{"compound": "In4PAsSb2", "space_group": "Pmm2", "system": "at 1.5 GPa", "method": "DFT (r2SCAN)", "remark": "without LO-TO splitting", "highest-frequency Γ mode without LO–TO splitting [cm⁻¹]": 292}
{"compound": "Pb4S3Te", "space_group": "Cmmm", "method": "r2SCAN-L", "volume [Å³ per atom]": 28.8}
{"compound": "ilmenite lithium niobate", "method": "PET-OMat-S (machine-learned potential)", "volume [Å³ per atom]": 11.6, "observed": "volume 11.26 Å³/atom (diffraction)"}
{"compound": "NbFeIr6", "space_group": "P-6m2", "method": "DFT (PBEsol)", "remark": "not the ground state", "ΔH_mix relative to NbIr3 (P63/mmc) and FeIr3 (P63/mmc) [meV/atom]": 32.37, "polycrystalline Poisson's ratio ν (Hill average)": 0.278, "polycrystalline P-wave velocity [km s⁻¹]": 5.372, "polycrystalline transverse sound velocity [km s⁻¹]": 2.981, "Debye temperature derived from elastic moduli [K]": 409.4}
{"compound": "27R-silicon carbide", "system": "+1.5% uniaxial strain along [1-100]", "method": "hybrid DFT (HSE06)", "remark": "without LO-TO splitting", "highest-frequency Γ mode without LO–TO splitting [cm⁻¹]": 973, "observed": "unstrained SiC (3C (zinc blende), F-43m): highest zone-centre phonon 797.5 cm⁻¹ (292 K, FTIR reflectance)"}
{"compound": "Sc5Al3N8", "space_group": "Immm", "method": "DFT (PBEsol)", "directional harmonic mean hole mass ⟨1/m_h*⟩⁻¹ [mₑ]": 0.378, "Hill shear modulus [GPa]": 166.5, "E_VRH [GPa]": 399.3, "polycrystalline Poisson's ratio ν (Hill average)": 0.199, "polycrystalline P-wave velocity [km s⁻¹]": 10.22}
{"compound": "PtAu4", "space_group": "I4/m", "method": "DFT (r2SCAN)", "lowest ω_opt(Γ) (< 0 if imaginary) [cm⁻¹]": 74.63}
{"compound": "Ba2Sr3Pd", "space_group": "Immm", "method": "r2SCAN+SOC", "volume [Å³ per atom]": 51.1}
{"compound": "La2Si2Te", "space_group": "R-3m", "method": "hybrid DFT (HSE06)", "remark": "without LO-TO splitting", "highest-frequency Γ mode without LO–TO splitting [cm⁻¹]": 258}
{"compound": "Hf3Au6Zn2Ga", "space_group": "Immm", "method": "r2SCAN+rVV10", "electronic density of states near the Fermi level (within about 0.4 eV) [states/eV per atom]": 0.310}
{"compound": "strontium metaniobate", "space_group": "C2/m", "method": "HSEsol", "calculated band gap E_g [eV]": 5.14, "observed": "SrNb2O6 (P21/c): band gap 4.18 eV (powder, UV-vis diffuse reflectance absorption edge)"}
{"compound": "YWO4", "space_group": "Cmmm", "system": "-3% biaxial strain in the (001) plane, other dimensions held", "method": "DFT (r2SCAN)", "remark": "without LO-TO splitting", "highest-frequency Γ mode without LO–TO splitting [cm⁻¹]": 887}